First-principles data

Calculations on rock-salt ZrC in Fm-3m with r²SCAN0 yield a C33 of 501 GPa, a C44 of 185 GPa and a C66 of 185 GPa. In experiments on ZrC (Fm-3m), the C44 is 160 GPa (roughly, at room temperature, from phonon dispersion curves). Calculations on rock-salt LiCl with GGA-PBEsol yield a C33 of 63.6 GPa, a C44 of 25.5 GPa and a C66 of 25.5 GPa. When it is measured, the C44 is 24.9 GPa (300 K). With PBE0, we obtain for 1T-TiSe2 in P-3m1 a C33 of 4.1 GPa, a C44 of 2.2 GPa and a C66 of 46.1 GPa. When TiSe2 (P-3m1) is measured, the C33 is 39 GPa (trigonal, single crystal, inelastic neutron scattering), the C44 is 14.3 GPa (trigonal, single crystal, inelastic neutron scattering) and the C66 is 39 GPa (trigonal, single crystal, inelastic neutron scattering). With DFT-LDA, we obtain for chalcopyrite InCuTe2 a C33 of 74.2 GPa, a C44 of 30.9 GPa and a C66 of 31.6 GPa. Calculations on dhcp La with SCAN yield a C33 of 46.4 GPa, a C44 of 11.1 GPa and a C66 of 9.8 GPa. With vdW-DF-cx, we obtain for hauerite (MnS2) in Pa-3 a C33 of 374 GPa, a C44 of 81.2 GPa and a C66 of 81.2 GPa. Calculations on geversite (PtSb2) with vdW-DF3-opt2 yield a C33 of 219 GPa, a C44 of 45.7 GPa and a C66 of 45.7 GPa. When it is measured, the C44 is 59 GPa (pyrite, single crystal, 298 K, ultrasonic pulse-echo). Calculations on C54 TiSi2 with rVV10 yield a C33 of 393 GPa, a C44 of 70.2 GPa and a C66 of 112 GPa.